DFT results

## Au1 Cu2 Zn1 (P4/mmm, tetragonal)
WC results
D(E) averaged from about 0.2 eV below to about 0.2 eV above E_F: 0.307 states/eV per atom
mean magnitude of the group velocity on the Fermi surface: 9.840 10⁵ m/s

## Ga1 Ni1 Pd2 (P4/mmm, tetragonal)
DFT (PBEsol) results
D(E) averaged from about 0.2 eV below to about 0.2 eV above E_F: 0.894 states/eV per atom
mean magnitude of the group velocity on the Fermi surface: 2.739 10⁵ m/s
degree of spin polarisation around E_F: -31.49 %
G_Hill: 60.70 GPa
E_VRH: 164.5 GPa
C11: 252.2 GPa

## N1 P1 V2 (P6_3/mmc, hexagonal)
HSE06 hybrid DFT results
computed energy gap: 0.0 eV

## Ba1 Ca1 S2 (R-3m, rhombohedral), (0001)-plane biaxial strain: +1.6%
LMBJ results
computed direct band gap: 3.596 eV

## Cu10 In1 Sn1 (C2/m, monoclinic)
DFT (PBEsol) results
remark: without LO-TO splitting
ω_max(Γ): 240 cm^-1

## Al1 Ba3 O1 (Pm-3m, cubic)
DFT (PBEsol) results
D(E) averaged from about 0.2 eV below to about 0.2 eV above E_F: 0.943 states/eV per atom
G_Hill: 18.18 GPa
E_VRH: 46.88 GPa
C11: 59.88 GPa
C12: 25.72 GPa
C44: 18.95 GPa

## Br1 Cl5 Cs2 Si1 (I4mm, tetragonal)
DFT (PBEsol) results
bulk modulus: 11 GPa

## Sc2 Se1 Te1 (R-3m, rhombohedral)
SOGGA results
lowest ω_opt(Γ) (< 0 if imaginary): 125.6 cm^-1

## Co1 In1 O4 (P2_1/c, monoclinic), lattice parameters set to IrInO4 values
SevenNet-l3i5 (machine-learned potential) results
remark: without LO-TO splitting
ω_max(Γ): 581 cm^-1

## Ca1 Ra3 Se3 Sr2 Te3 (Cm, monoclinic)
DFT (PBEsol) results
remark: doubtful
electron effective mass m*: 0.38 mₑ

## Be2CdHgSe4 (I-4)
PET-OMat-S+D3(BJ) (machine-learned potential) results
lowest ω_opt(Γ) (< 0 if imaginary): 48.44 cm^-1
lattice thermal conductivity at room temperature, averaged over x, y and z: 3.070 W/m-K
κ_L perpendicular to c at room temperature: 3.319 W/m-K
phonon thermal conductivity along the c-axis at room temperature: 2.571 W/m-K
isotopically pure lattice thermal conductivity κ_pure at room temperature, averaged over x, y and z: 3.117 W/m-K

## CaHOF (R3m), +0.8% biaxial strain in the (0001) plane
vdW-DF3-opt2 results
lowest ω_opt(Γ) (< 0 if imaginary): 232.7 cm^-1

## Ag2 Au1 Ni1 (R3m, rhombohedral)
EAM (force field) results
lowest ω_opt(Γ) (< 0 if imaginary): 47.71 cm^-1

## O6 Te1 Ti1 Zn1 (P312, trigonal)
DFT (PBEsol) results
C33: 169.2 GPa
C44: 34.68 GPa
isotropic Poisson ratio (VRH): 0.336
longitudinal sound velocity v_l (polycrystalline): 6.054 km/s
aggregate shear-wave velocity V_S: 3.010 km/s
elastic Debye temperature θ_D: 450.6 K

## Ga3 In2 P3 Se1 Te2 (Pmm2, orthorhombic)
SCAN results
computed energy gap: 0.5 eV

## Ge6 Pb1 Si1 (P3m1, trigonal)
r2SCAN meta-GGA results
crystal density: 5.692 g cm⁻³
average nearest-neighbor distance: 2.484 angstrom
unit-cell parameter a: 4.083 angstrom
lattice parameter c: 13.56 angstrom
average nearest-neighbor distance at the 4-coordinate Pb site: 2.638 angstrom

## Sr4GeTeI2 (P2/m), +3% uniaxial strain along [100]
HSE06 hybrid DFT results
computed energy gap: 0.7 eV

## MgNiP (I4/mmm)
r2SCAN meta-GGA results
phonon-limited basal-plane resistivity at room temperature: 8.370 μΩ·cm
phonon-limited resistivity along the c axis at room temperature: 28.66 μΩ·cm
electron-phonon coupling constant λ: 0.157
electron mean free path at room temperature: 18.86 nm

## Ge1 Hf1 O8 Ti2 (Imm2, orthorhombic), lattice parameters set to HfSn2GeO8 values
HSE06 hybrid DFT results
computed direct band gap: 2.910 eV

## wurtzite magnesium telluride (P6_3mc, hexagonal), (0001)-plane biaxial strain: +1.5%
DFT (PBEsol) results
atomic volume: 34 A^3/atom
lab value: unstrained MgTe (P63mc): volume = 33.00 Å³/atom (diffraction)

## rutile vanadium(IV) oxide, uniaxial strain ε = +2% along [110]
DFT-LDA results
D(E) averaged from about 0.2 eV below to about 0.2 eV above E_F: 0.654 states/eV per atom
degree of spin polarisation around E_F: 55.43 %
maximum local spin moment: 0.748 μB

## brownmillerite Sr2In2O5
MACE-MPA-0 (machine-learned potential) results
atomic volume: 16 A^3/atom
lab value: volume = 15.46 Å³/atom (diffraction)

## As2 Hf1 Ni1 Sr1 (I-4m2, tetragonal)
r2SCAN meta-GGA results
atomic volume: 22 A^3/atom

## Hf3 S2 Se3 Te1 (P1, triclinic)
r²SCAN+rVV10 results
remark: doubtful: it includes the strain energy of another functional's geometry
formation energy referenced to the R3 phases of Hf3Se5Te and Hf3S5Te: 0.184 meV per atom